DFT results

Nb4AlC2As (space group P-6m2); rev-vdW-DF2; density of states within about 0.4 eV of the Fermi level 0.379 states/eV per atom
NiTaO₄ (100) (space group I4₁md), film thickness 9.8 Å; GGA-PBEsol; calculated band gap 0.00 eV
Ta3W4 (space group I4/mmm); HSE12; density of states within about 0.2 eV of the Fermi level 0.441 states/eV per atom
CrGeO₄ (space group I4₁md), neutral point defect Vac_O (next to 2 Cr and 1 Ge), relative to the pure elements, supercell of 36 atoms; r²SCAN; defect formation energy 2.84 eV
V₃Cr₃Mn₂ (space group Pmmm), point defect Ni_Cr (next to 2 Cr and 6 V), 1 out of 12; SevenNet-l3i5 (machine-learned potential); substitution energy 0.43 eV
TiSnSSe₃, neutral point defect Sn_Se (site 4 of 6) in a sheet, relative to the pure elements, supercell of 36 atoms; r²SCAN; defect formation energy 1.17 eV
W2Mo13 (space group P-1), (110) surface, 8.4 Å film; HSE (remark: doubtful: it includes the strain energy of another functional's geometry); surface energy 3.67 J/m2
CoCr₂Se₄ (001) (space group C2/m), film thickness 10.9 Å; PBEsol+DMFT; calculated band gap 0.00 eV
scheelite-type CaMoO₄ (space group I4₁/a), point defect As_O, 1 out of 16; PBEsol+DMFT; largest lasting moment of a d shell in the paramagnet 0.286 μB; largest instantaneous moment of a d shell 1.642 μB
Y₂PdSe (space group R3̄m); r²SCAN; lattice constant a 3.990 Å; lattice constant c 21.27 Å; density 6.170 g/cm³; mean distance to the nearest neighbour 2.878 Å; shortest distance between two atoms 2.848 Å
ZrMo₂N₃ (space group P6₃/mcm); HSE; density of states within about 0.4 eV of the Fermi level 0.393 states/eV per atom
In₂MnZr₂Se₆ (space group C2/m); SevenNet-0 (machine-learned potential); lowest optical phonon at the zone centre (negative if imaginary) 11.93 cm⁻¹
Y₅RuCu₄ (110) (space group P4/mmm), film thickness 7.2 Å; HSE; density of states within about 0.2 eV of the Fermi level 0.632 states/eV per atom
heazlewoodite (Ni₃S₂); PET-OMat-S (machine-learned potential); volume 13.4 Å³/atom; vs expt.: volume = 13.60 Å³/atom (diffraction)
Pd₂Se₃, 2D sheet; HLE16; ionization energy 6.49 eV
ordered BiSbS₁.₅Te₁.₅, point defect Cd_Bi in a sheet, 1 out of 4; r²SCAN (remark: doubtful); net spin moment of the cell 1 μB